Simulation summary

InP: the InP(110) surface with 2 O and 2 H added, and 3 In removed, structure 99c928
functional: our DFT code (PBEsol)
energy relative to the initial configuration: -2.70 eV

30-µm-thick 4H-GaN layer with a doping concentration of 2 × 10¹⁵ cm⁻³
functional: PBEsol
formation enthalpy from the binaries: 3.4 meV/atom

Pb$_2$ZnF$_6$ (Cmce), element: F, temperature: 800, vacancies: 0
functional: PET-MAD corrected by r2SCAN, by classical dynamics
remark: an upper limit
log D$_{tr}$ (or upper bound) for F in the ideal lattice from DFT-corrected MLIP MD at T = 800 K: -7.29 cm²/s
log σ$_{ion}$ (or upper bound) for F in the ideal lattice at T = 800 K: -2.04 log₁₀ of S/cm

Na-doped SnS (10^18.46 cm⁻³) grown at 250 °C with an anion share of 1
functional: our DFT code (r2SCAN)
log₁₀ of the free-hole density n$_h$ in cm⁻³: 19.24
supersaturation in energy terms: -0.263 eV

Pt3Cd (Pmma)
functional: PBE
formation energy from the elements: -0.17 eV per atom

ScBe$_2$(11-22) surface (P6/mmm)
functional: r2SCAN
γ$_{surf}$: 1.64 J/m²

CaMgS$_2$ (R-3m)
functional: HSE06
computed minimum direct band gap: 4.69 eV

Ga-doped (10^19.15 cm⁻³) SiGe with x_Ge = 10% and a growth temperature of 700 °C
functional: VASP (PBEsol with hybrid band edges)
log₁₀ of the free-hole density n$_h$ in cm⁻³: 19.15
log10 of the compensating charge concentration in cm⁻³: 13.1
supersaturation in energy terms: 0.0154 eV

SrCa$_3$O$_4$ (Cmmm)
functional: HSE06
computed minimum direct band gap: 5.09 eV

Y-segregated Σ5(310) GB in Cu
functional: VASP (PBEsol)
work of separation W$_{sep}$: 3.32 J/m²
grain boundary segregation energy: -2.13 eV per solute
embrittlement energy: -0.547 eV per solute
segregation energy E$_{seg}$ of the most weakly bound solute atom: -2.13 eV

Cs$_2$CaMgCl$_6$ (P-3m1)
functional: r2SCAN+rVV10
total magnetic moment per atom: 0.00 μ_B/atom

CsNi$_2$S$_2$ (I4/mmm)
functional: PBE
calculated density: 4.99 g/cm3
signed distance to the hull of all other phases (positive above): 84 meV/atom
cohesive energy: 3.87 eV per atom
electronic DOS g(E$_F$): 1.02 per eV per atom

Yb4Sb2O (I4/mmm), (001) surface
functional: r2SCAN+rVV10
γ$_{surf}$: 0.69 J/m²

TiN-gated HfO$_2$/SiO$_2$ bilayer (2.75 nm/0.4 nm) containing 2 cap-plane Y along with 3 O-plane and 4 contact-plane vacancies
functional: our DFT code (r2SCAN)
gate threshold voltage: 0.291 V
log10 of the gate leakage current density: -6.44 A/cm²
channel sheet density N$_s$: 6.77 10¹²/cm²
gate effective work function: 4.49 eV

WS2, doped with 10^20 cm⁻³ Nb, grown at 900 °C with anion share 0.75
functional: VASP (PBEsol)
log₁₀ of the free-hole density n$_h$ in cm⁻³: 20.00
log₁₀ solid solubility (cm⁻³): 20.78
supersaturation in energy terms: -0.472 eV

Zr$_2$PbC(0001) surface (P6$_3$/mmc)
functional: r2SCAN+rVV10
γ$_{surf}$: 1.78 J/m²

NaPtAs (I4$_1$md)
functional: r2SCAN
computed E$_g$: 0.00 eV

SnTeO$_5$ (P2$_1$/c)
functional: HSE06
computed E$_g$: 2.31 eV

Sn in FER-type silica with 0 Ge
functional: our DFT code (PBE-D3)
magnitude of the H$_2$O adsorption energy: 60.3 kJ/mol
calculated density: 1.93 g/cm3
diameter of the largest sphere that can pass through the pores: 3.9 Å

ZnO (F-43m)
functional: r2SCAN
area-averaged γ of the equilibrium crystal shape (ECS): 1.14 J/m²
ECS flatness: 1
crystal elongation from the Wulff construction: 1
sphericity (Wulff construction): 0.90
formation energy at a particle size of 5 nm: -1.512 eV per atom

BaLaI$_5$ (P2$_1$/m)
functional: r2SCAN+rVV10
average volume per atom: 44.1 A^3/atom

BN (P63/mmc)
functional: HSE06+D3
computed minimum direct band gap: 5.51 eV
calculated density: 2.17 g/cm3
signed distance to the hull of all other phases (positive above): 41 meV/atom
measured: density 2.25 g/cm³ (graphite-like, crystal specific gravity); BN (hexagonal layered, P63/mmc): smallest direct gap 6.36 eV (film, 300 K, photocurrent excitation spectroscopy)

SrLaGa (Cmcm)
functional: r2SCAN+rVV10
average volume per atom: 36.5 A^3/atom

Ti3Al2N2 (R-3m), (10-17) surface
functional: r2SCAN+rVV10
workfunction: 3.63 eV